orthorhombic Ni4O5Zn [Immm], -1.5% biaxial strain in the (001) plane
functional: PBEsol
unit cell dimension a: 2.889 Å
b-axis lattice constant: 4.125 Å
lattice constant c: 14.89 Å
density: 7.117 g/cm^3
mean nearest-neighbour (NN) spacing: 2.052 Å
shortest Ni nearest-neighbour distance: 2.047 Å

CsCl-type HgLa [Pm-3m]
functional: r2SCAN
mean atomic volume: 30 Å^3/atom
experiment: volume = 28.25 Å³/atom (diffraction)

Al4Te2SeS [P3m1], at 8 GPa
functional: PBE+D3(BJ)
mean atomic volume: 23 Å^3/atom

trigonal As2MgSi [P3m1]
functional: MACE-MPA-0 (machine-learned potential)
lowest zone-centre optic mode frequency (negative when imaginary): 63.38 1/cm

BaPbSn2O6 [Amm2]
functional: PBE
lowest zone-centre optic mode frequency (negative when imaginary): -53.36 1/cm

monoclinic Cu5In3O4 [C2/m]
functional: PBEsol
remark: doubtful
E_f: -0.4 eV per atom

orthorhombic AlO3Y [Imma]
functional: r2SCAN
bulk modulus B0: 207 GPa
experiment: AlO3Y (Pnma): bulk modulus = 192 GPa

cubic LaNi12Zn [Fm-3c]
functional: PBE
highest spin magnetic moment among all atomic sites: 0.400 μB

hexagonal GaN3Sc2 [P-6m2], P3m1 order with 33% unlike pairs
functional: r2SCAN
energy per atom referenced to the P3m1-ordered phase with 17% unlike pairs: 1.583 meV/atom

tetragonal O2PrSTi [P4/mmm]
functional: PBE
remark: not the ground state
mean atomic volume: 15 Å^3/atom

WMo3S6Se2 [Pm], -0.5% uniaxial strain along [010]
functional: PBE0@PBE
computed energy gap: 2.0 eV

rhombohedral BiGeSbSe4 [R3m]
functional: PET-OMat-S (machine-learned potential)
remark: doubtful: it includes the strain energy of another functional's geometry
E_f: 0.0 eV per atom

orthorhombic BaCl2 [Pnma]
functional: HSE06@PBE
computed minimum direct energy gap: 6.459 eV

orthorhombic SSeSn2 [Amm2]
functional: LDA
computed minimum direct energy gap: 0.523 eV

AlN, +0.5% uniaxial strain along [0001]
functional: HSE06@PBE
computed minimum direct energy gap: 5.539 eV
experiment: unstrained AlN (wurtzite, P63mc): band gap = 6.2 eV (300 K, direct)

cubic AsGa4P3 [P-43m], +2.4% uniaxial strain along [110]
functional: GFN1-xTB (tight binding)
energy relative to the unstrained structure: 3.721 meV/atom
uniaxial stress σ (positive in tension): 2.154 GPa